Re2O5(SO4)2 (Pbcm): calculated and measured properties

### Volume
| source | value | notes |
|---|---|---|
| lab | 12.70 Å³/atom | 153 K, diffraction |
| r2SCAN+rVV10 | 12.53 Å³/atom | calculated |